According to DFT (r2SCAN), Mn5Ge (space group Amm2, No. 38) has a total magnetic moment per atom of 0.0 μB/atom.

According to DFT (r2SCAN), the (0001) surface of YNb4S8 (space group P63/mmc) has an electron work function of 2.7 eV.

At the DFT (r2SCAN) level, strontium trisulfide (SrS3) (space group P-42_1m, No. 113) shows a density of 3.38 g/cm3, an energy above the convex hull of competing phases of 40 meV/atom and a cohesive energy per atom of 3.86 eV atom⁻¹.

According to r2SCAN+U, Mn13Ga4Ge2Sb2O28 (space group C2/m, No. 12) has a shear modulus of elasticity of 49 GPa and an E-modulus of 130 GPa.

At the r2SCAN+rVV10 level, a neutral Se vacancy in MgHgZn2Se4 (space group I-4) shows a change in total supercell magnetisation on introducing a vacancy of 0.00 μB.

According to RPBE, Au2ZnAl(110) surface (space group P4mm, No. 99) has a H adsorption energy (RPBE) of 0.32 eV, an O adsorption energy (RPBE) of 0.50 eV and a hydrogen adsorption energy minus oxygen adsorption energy calculated with the RPBE functional of -0.18 eV.

At the r2SCAN+U+rVV10 level, Ca2Mn3O8 (space group C2/m, No. 12) shows a volume of 11 Å3/atom. Experimentally, it has a volume of 11.53 Å³/atom (diffraction).

At the DFT (r2SCAN) level, cubic strontium zirconate (space group Pm-3m, No. 221) shows a ΔHf of -3.5 eV atom⁻¹. In experiments on SrZrO3 (Pnma), the formation enthalpy is -1778.2 kJ/mol, or -3.686 eV/atom (298 K).